DFT results

When NiTa2O6 [P42/mnm] is calculated with PBE+U, the longitudinal speed of sound is 6.06 km/s, the transverse speed of sound is 3.25 km/s and the Debye temperature is 465 K. When antifluorite magnesium plumbide is calculated with optB88-vdW, the longitudinal speed of sound is 3.64 km/s, the transverse speed of sound is 2.18 km/s and the Debye temperature is 238 K. As measured, Mg2Pb (Fm-3m) has a Debye temperature of 274 K. When tetraindium triselenide (In$_{4}$Se$_{3}$) [Pnnm, No. 58] is calculated with rVV10, the longitudinal speed of sound is 3.03 km/s, the transverse speed of sound is 1.66 km/s and the Debye temperature is 176 K. In the lab, it shows a longitudinal speed of sound of 3.15 km/s (polycrystal, ultrasonic measurement), a transverse speed of sound of 1.81 km/s (polycrystal, ultrasonic measurement) and a Debye temperature of 198 K (from elastic constants, ultrasonic pulse-echo). We ran DFT-PBEsol on CsCl-type TlBr [Pm-3m] and found that its longitudinal speed of sound is 2.30 km/s, its transverse speed of sound is 1.18 km/s and its Debye temperature is 127 K. As measured, it has a longitudinal speed of sound of 2.133 km/s (CsCl type, single crystal, 293 K, Hill average of single-crystal constants, ultrasonic pulse), a transverse speed of sound of 1.096 km/s (CsCl type, single crystal, 298 K, Hill average of single-crystal constants, ultrasonic pulse) and a Debye temperature of 116 K (cubic, single crystal).